PET-MAD-S 1.6 (machine-learned potential) run on orthorhombic GaAs (#63) (remark: doubtful) finished: atomic volume = 19.4 Å^3/atom; vs measured: GaAs (F-43m): volume = 22.59 Å³/atom (diffraction)
SCAN run on tetragonal Fe₇Pb (#139) finished: calculated VBM–CBM gap = 0.00 eV
evGW0@r²SCAN run on HgSb2SeSCl2 (Cm), +2% biaxial strain in the (100) plane, other dimensions held finished: calculated lowest direct bandgap = 2.542 eV
PET-OMat-S (machine-learned potential) run on orthorhombic WTi₂Ge₃ (#38) finished: arithmetic mean of the Voigt and Reuss shear moduli = 55.03 GPa, modulus of elasticity (Hill average) = 144.8 GPa, Poisson's ratio (Voigt–Reuss–Hill average) = 0.315, isotropic aggregate VP = 4.856 km s⁻¹, transverse sound velocity vt of the polycrystalline aggregate = 2.522 km s⁻¹, θD from elastic constants = 334.1 K